Mg<sub>3</sub>SbBi in P3m1, ε<sub>biax</sub> = -1.6% in the (0001) plane
functional: r²SCAN
mean atomic volume: 26.4 Å³/atom

Ni<sub>9</sub>Fe<sub>2</sub>Mn in P-3m1, ε<sub>biax</sub> = +1.5% in the (0001) plane
functional: GGA-PBE
relative change in the (0001) interplanar spacing: -0.817 %

Ge2Sb4SeTe7 in Cm, -2.4% uniaxial strain along [010], other dimensions held
functional: r2SCAN+rVV10
remark: doubtful: the gap is so narrow that the bands may be crossed or inverted
theoretical minimum direct energy gap: 0.223 eV

Bi<sub>2</sub>O<sub>3</sub> in Fd-3m
functional: rev-vdW-DF2
mean atomic volume: 17.8 Å³/atom
experiment: Bi2O3 (P-421c): volume 16.88 Å³/atom (diffraction)